Simulation summary

- LiAg2SbS4 (I-4): PBEsol+D3(BJ) electron effective mass 0.20 electron masses
- Y2PtN2 (I4/mmm): DFT (PBEsol) volume 15 Å³ per atom
- Ge2Sn3Si2C (Amm2): r2SCAN meta-GGA volume 23 Å³ per atom
- Na2YBiSe4 (P2/m), in the unit cell of Na2AcBiSe4: HSE06 hybrid DFT (remark: without LO-TO splitting) highest zone-center phonon 185 cm⁻¹
- AgAl7 (Fmmm): DFT-LDA volume 16 Å³ per atom
- Ga3TeSe2 (Cm), +0.5% (001) biaxial strain: r2SCAN+D3(BJ) longest distance from Te to its first shell of neighbours 2.655 Å, strain normal to the (001) plane -0.148 %
- BaCuZnAs2 (I-4m2): rSCAN volume 22 Å³ per atom
- InAu2Bi (Pm): DFT-LDA (remark: doubtful: it includes the strain energy of another functional's geometry) formation energy -0.1 eV per atom
- rock-salt NbC (Fm-3m): HSE06 hybrid DFT volume 11 Å³ per atom; vs experiment: volume 11.16 Å³/atom (diffraction)
- K2SiH6 (Fm-3m): mBEEF volume 14 Å³ per atom
- YZrSn (P4/nmm), in the unit cell of YZrBi: r2SCAN meta-GGA lowest optical phonon at the zone centre (negative if imaginary) 80.49 cm⁻¹
- CsScGeBr3Cl3 (P1): PET-MAD-S 1.6 (machine-learned potential) bulk modulus 15 GPa
- Mg6AuGa (I4/mmm): vdW-DF-cx calculated band gap 0.0 eV
- SrLaAgIn (F-43m): DFT-LDA density of states within about 0.2 eV of the Fermi level 0.703 states/eV per atom, mean Fermi velocity 4.311 10⁵ m/s, shear modulus (Hill average) 19.26 GPa, Young's modulus (Hill average) 51.20 GPa, elastic constant C11 63.93 GPa, elastic constant C12 42.88 GPa
- TiSn3O8 (C222): PET-OMat-S (machine-learned potential) highest zone-centre vibration of the computed cell 734.6 cm⁻¹, energy of mixing from TiO2 and SnO2 in the I41/amd structure 19.89 meV/atom
- GaIn4AsN4 (Cm): r2SCAN meta-GGA density 6.585 g/cm³, mean distance to the nearest neighbour 2.134 Å, lattice constant a 18.98 Å, lattice constant b 3.546 Å, lattice constant c 5.112 Å, β of the conventional cell 104.7 °
- Zn2SnPbSb4 (I-4), P = 6 GPa: HSE06 hybrid DFT (remark: doubtful) calculated smallest direct gap 0.407 eV
- AgBiSBr2 (Cmcm), on the lattice of AgBiSCl2: r2SCAN meta-GGA calculated band gap 0.9 eV
- Sr3Sc2Au2O5Se2 (I4/mmm): MACE-MPA-0 (machine-learned potential) bulk modulus 88 GPa
- KCuH2 (I-42d): MS1 calculated smallest direct gap 2.510 eV
- MgPbSn4Se3S3 (P2/m): AM05 (remark: doubtful: it includes the strain energy of another functional's geometry) energy of mixing from MgPbSn4Se6 and MgPbSn4S6 in the P2/m structure 9.175 meV/atom
- Pb3PtS7Te (R3m), on the lattice of Sn3PtS7Te: MACE-MPA-0 (machine-learned potential) lowest optical phonon at the zone centre (negative if imaginary) -55.50 cm⁻¹
- V3PdN (Pm-3m): DFT (PBEsol) Drude plasma energy (mean over directions) 4.027 eV, resistivity times mean free path, ρλ (mean over directions) 8.814 10⁻¹⁶ Ω m², Poisson's ratio (Hill average) 0.300, longitudinal speed of sound in a polycrystal 7.279 km/s, transverse speed of sound in a polycrystal 3.892 km/s, elastic Debye temperature 568.9 K
- BaAgGe3 (I4mm): r2SCAN meta-GGA (remark: without LO-TO splitting) highest zone-center phonon 196 cm⁻¹
- ZrGeO4 (Cmmm): LMBJ hole mass (harmonic mean over directions) 2.133 m_e
- NbAgIn2 (P4/mmm): r2SCAN meta-GGA formation energy 0.0 eV per atom
- ordered PbSe0.8Te0.2 (R3m): DFT (PBEsol) hole mass (harmonic mean over directions) 0.500 m_e
- delta-AuSn, uniaxial strain ε = -1% along [0001]: HSE12 volume 23 Å³ per atom; vs experiment: unstrained AuSn (P63/mmc): volume 22.35 Å³/atom (diffraction)
- TiAg3Se4 (P-43m): MACE-MPA-0 (machine-learned potential) shear modulus (Hill average) 7.61 GPa, Young's modulus (Hill average) 19.56 GPa, elastic constant C11 28.37 GPa, elastic constant C12 8.64 GPa, elastic constant C44 6.39 GPa, Poisson's ratio (Hill average) 0.286
- LaAgOS (Cmme), in the unit cell of LaAuOS: HSE06 hybrid DFT mean distance to the nearest neighbour 2.387 Å, mean distance from the Ag site to its 2 nearest neighbours 2.394 Å
- HfSeTe (C2/m): r2SCAN+rVV10 (remark: without LO-TO splitting) highest zone-center phonon 206 cm⁻¹
- Zr3Hf2TiGe2Si (Amm2): PET-OMat-S (machine-learned potential) shear modulus (Hill average) 67.18 GPa, Young's modulus (Hill average) 170.8 GPa, highest zone-centre vibration of the computed cell 418.4 cm⁻¹, energy of mixing from Zr3Ti3Ge2Si and Zr3Hf3Ge2Si in the P-62m structure 3.914 meV/atom, Poisson's ratio (Hill average) 0.272, longitudinal speed of sound in a polycrystal 5.117 km/s